According to rev-vdW-DF2, cubic double perovskite BYNO (+1% biaxial strain in the (111) plane) (remark: doubtful: the result may have an error that comes from the set-up or the analysis) has a hole mass (harmonic mean over directions) of 1.419 m_e.
According to HSE06@PBE, GaSrLiP2 (I-4m2) (+1% uniaxial strain along [110]) has a computed smallest direct gap of 1.543 eV.
At the PBEsol level, MnCo2NiB2 (Cm) shows a density of states within about 0.2 eV of the Fermi level of 1.002 states/eV per atom, a spin polarisation near the Fermi level of -25.06 % and a largest spin moment on one atom of 1.846 μB.
According to WC, Al2YSc3N6 (Cm) has a computed band gap of 2.29 eV.
At the PBEsol level, Sc5GaN6 (Amm2) shows a volume of 12.8 Å³ per atom.
At the PBEsol level, MoW2ZrN4 (P2/m) (-2% biaxial strain in the (001) plane) shows a volume of 10.0 Å³ per atom.
At the PBEsol level, NbTiSr2O6 (P4/mmm) (-2.4% uniaxial strain along [001]) shows a computed band gap of 0.00 eV.
At the GLLB-SC level, Hf2Zr2S7Se (Cm) shows a hole mass (harmonic mean over directions) of 0.569 m_e.
At the LDA level, FeAsS (iron arsenic sulfide) (P2_1/c) (-1.5% biaxial strain in the (100) plane) (remark: doubtful) shows a hole mass (harmonic mean over directions) of 0.890 m_e, an energy relative to the unstrained cell of 9.214 meV/atom and a mean in-plane stress, positive in tension of -7.336 GPa.
At the HSE06@PBE level, GeBi4Te7 (P-3m1) (-0.5% biaxial strain in the (0001) plane) shows a computed smallest direct gap of 0.686 eV. Measurements on unstrained GeBi4Te7 (P-3m1) find a band gap of 0.21 eV (powder, temperature dependence of resistivity in the intrinsic region).
According to PBEsol, wurtzite aluminum phosphide has a volume of 20.5 Å³ per atom.
According to PBE, CdZnPt2F12 (P-1) has a formation energy of -1.70 eV per atom.
At the HSE06 level, ordered In0.75Al0.25Sb0.25P0.75 (Pmm2) shows a computed band gap of 0.99 eV.
According to MEAM (force field), VTi7 (P-6m2) (-1% biaxial strain in the (0001) plane) has a volume of 16.9 Å³ per atom.
According to PBEsol, HfC (hafnium carbide) (Fm-3m) (on the lattice of TaC) has a bulk modulus of 390 GPa. Experimentally, unstrained HfC (Fm-3m) has a bulk modulus of 241 GPa (298 K).
At the LDA level, Na4SnS4 (sodium tetrathiostannate) (P-42_1c) (-1% uniaxial strain along [110]) shows a volume of 22.2 Å³ per atom.